DFT results

When SrHgCd in P63/mmc is calculated with r2SCAN meta-GGA, the average volume per atom is 28.9 Å3/atom. We ran r2SCAN meta-GGA on NiPd₂H in P3̄m1 and found that its average volume per atom is 11.0 Å3/atom. When YFe₅Pt₄ in Cmmm is calculated with r2SCAN meta-GGA, the average volume per atom is 14.8 Å3/atom. When C₃H₃N₃Cl₄ in P1 is calculated with r²SCAN+D4, the average volume per atom is 15.1 Å3/atom. When Eu2Si in Pnma is calculated with DFT (PBE), the average volume per atom is 28.9 Å3/atom. Experimentally, Eu2Si (Pnma) has a volume of 30.87 Å³/atom (diffraction). When Ni₂CoTeO₆ in R3 is calculated with r2SCAN meta-GGA, the average volume per atom is 10.5 Å3/atom. When lithium difluorophosphate in C2/m is calculated with r2SCAN meta-GGA, the average volume per atom is 14.9 Å3/atom. When rubidium tin trichloride in R3m is calculated with r2SCAN meta-GGA, the average volume per atom is 35.3 Å3/atom.